crystal	system	method	computed bandgap energy [eV]	observed
alpha-BeO	at 2 GPa	HSE06 hybrid DFT	9.62	BeO (wurtzite, P63mc) at ambient pressure: band gap = 10.6 eV